Computed values

At the DFT (PBEsol) level, α-berlinite aluminium orthophosphate (-3% uniaxial strain along [11-20]) shows an atomic volume of 12.9 Å³ per atom. Measurements on unstrained AlPO4 (P3121) find a volume of 12.86 Å³/atom (diffraction). At the DFT (PBE) level, GdZnPO (space group R3̄m) (+1% uniaxial strain along [1-100], other dimensions held) shows a magnetic moment of 1.75 μ_B/atom.